## Hg3SeTe2 in I-4m2, substitutional iodine on the selenium site, 1 in every 5 substituted
r2SCAN meta-GGA results
length of lattice vector a: 4.621 Å
c lattice constant: 19.40 Å
doped-site bond distance d_avg, averaged over the 4 nearest neighbours: 3.197 Å
ΔV/V (per-atom volumes): 2.832 %

## W3NbS7Se in P3m1, neutral missing sulfur atom (site 7 of 7), pure-element reservoirs, 36-atom supercell
rev-vdW-DF2 results
formation enthalpy: 2.83 eV

## GaIn2Sb3 in Imm2, (010) surface, 20.3 Å thick
DFT-LDA results
E_vac − E_VBM: 4.57 eV

## SnHfS4 in P2/m
DFT-LDA results
remark: doubtful: it includes the strain energy of another functional's geometry
formation energy: -1.04 eV per atom

## Nb2LiNaO6 in R3, substitutional fluorine on the oxygen site (4-fold site), 1 in every 24 substituted
r2SCAN+D3(BJ) results
theoretical widest gap in the density of states around EF: 3.169 eV
theoretical ε(lowest unoccupied) − ε(highest occupied): 0.000 eV

## CdSr, (110) surface slab, ca. 11 Å thick
DFT (PBEsol) results
DOS within ~0.2 eV of EF: 0.909 states/eV per atom

## SnNiAuIn in P3m1
DFT (PBE) results
cell volume per atom: 20.2 Å³/atom

## Sn2Ag2Li2Sb3As in Fmm2
PET-OMat-S (machine-learned potential) results
cell volume per atom: 27.2 Å³/atom

## GaTi2 in P6_3/mmc
r2SCAN meta-GGA results
remark: doubtful: it includes the strain energy of another functional's geometry
formation energy: -0.46 eV per atom
experiment: formation enthalpy -117 kJ/mol (powder, 298 K, direct synthesis calorimetry)

## Pt2Ti2GeSi in R3m, (11-20) surface, 4.2 Å thick
MACE-MPA-0+D3(BJ) (machine-learned potential) results
specific surface energy: 2.18 J m-2

## NbRu2TiO8 in Cmmm, neutral missing oxygen atom (next to 1 Nb, 1 Ru and 1 Ti), 24-atom host supercell
HSE06 hybrid DFT results
M_tot per cell: 6 μ_B
largest local magnetic moment (spin contribution): 1.677 μ_B

## Al3Ga2P4As in Cm, neutral missing gallium atom (site 1 of 2), pure-element reservoirs, 30-atom supercell
WC results
remark: doubtful: it includes the strain energy of another functional's geometry
formation enthalpy: 4.53 eV

## SiO2 in P2_1
DFT (PBE) results
theoretical energy band gap: 5.61 eV
experiment: SiO2 (amorphous, fused silica): band gap 9.0 eV (298 K)

## Rb3CsH4 in Pm-3m
DFT (PBE) results
orientationally averaged effective hole mass (harmonic average): 0.774 m_e

## Zn2MgO3 in I-4m2, substitutional copper on the magnesium site, 1 in every 5 substituted
DFT (PBEsol) results
M_tot per cell: 1 μ_B
largest local magnetic moment (spin contribution): 0.558 μ_B

## Al5Co2 in P6_3/mmc
rev-vdW-DF2 results
DOS within ~0.4 eV of EF: 0.275 states/eV per atom

## C54 TiSi2 in Fddd, V substituting for Ti, 8.33% V
r2SCAN meta-GGA results
DOS within ~0.4 eV of EF: 0.324 states/eV per atom

## Sr2ZrTiO6 in I4/m
DFT-LDA results
length of lattice vector a: 5.565 Å
c lattice constant: 8.030 Å
density: 5.480 g/cc
average distance from each atom to its closest neighbor: 2.080 Å
mean separation ⟨d⟩ between strontium and its 8 closest neighbors: 2.671 Å

## wurtzite AlN in P63mc, (10-10) surface, 10.8 Å film
DFT (PBE) results
specific surface energy: 2.13 J m-2

## Ga3B2As5 in Cm
DFT (PBEsol) results
length of lattice vector a: 6.498 Å
unit-cell edge length b: 3.752 Å
c lattice constant: 15.68 Å

## 3C-SiC in F-43m, neutral carbon interstitial, supercell of 54 atoms, under silicon-rich conditions
PBE+D3 results
remark: doubtful: it includes the strain energy of another functional's geometry
formation enthalpy: 7.46 eV

## Co2MoVSi2 in P-4m2
DFT (PBE) results
largest local magnetic moment (spin contribution): 0.074 μ_B
VCoSi–MoCoSi mixing energy (F-43m endmembers as reference): -5.028 meV/atom

## Hf2Sn2S7Se in Cm, neutral S vacancy (site 4 of 5), 24-atom cell
r2SCAN meta-GGA results
mean outward displacement of first-shell atoms from the defect site: 0.229 Å
maximum change in position of a host atom: 0.432 Å

## Cs2FI in P4/mbm, substitutional tellurium on the iodine site, 1 in every 8 substituted
SevenNet-l3i5 (machine-learned potential) results
ΔE_sub: 1.95 eV

## TaSiC2 in R3m, neutral lithium in an interstitial position, pure-element reservoirs, 28-atom supercell
optB88-vdW results
remark: doubtful: it includes the strain energy of another functional's geometry
formation enthalpy: 0.50 eV

## cubic CdS in F-43m, (110) surface, 6.2 Å thick
DFT (PBEsol) results
E_vac − E_VBM: 5.86 eV
experiment: CdS (phase not stated): ionisation energy 6.7 eV (single crystal, (110) face, 1x1 surface)

## Ga6As3PN2 in P1
r2SCAN+rVV10 results
remark: doubtful: it includes the strain energy of another functional's geometry
Ga3P2N–Ga3As2N mixing energy (Cmc21 endmembers as reference): 2.611 meV/atom

## hexagonal NbSi2, (0001) surface, 8.8 Å thick
r2SCAN meta-GGA results
average distance from each atom to its closest neighbor: 2.567 Å
height difference between the highest and lowest nuclei in the film: 6.598 Å
smallest interatomic separation: 2.547 Å

## ZnCdS2 in R3m, (11-20) surface, 4.0 Å thick
PBE+D3(BJ) results
theoretical energy band gap: 2.40 eV

## Al2InAs3 in P3m1, neutral hydrogen in an interstitial position, 54-atom host supercell
LAK results
theoretical widest gap in the density of states around EF: 1.875 eV
theoretical ε(lowest unoccupied) − ε(highest occupied): 0.000 eV

## PbWS4 in I41/a, (001) surface, 15.5 Å film
r2SCAN meta-GGA results
EA: 5.25 eV

## CrLi2O3 in Cc
DFT (PBE) results
smallest interatomic separation: 1.924 Å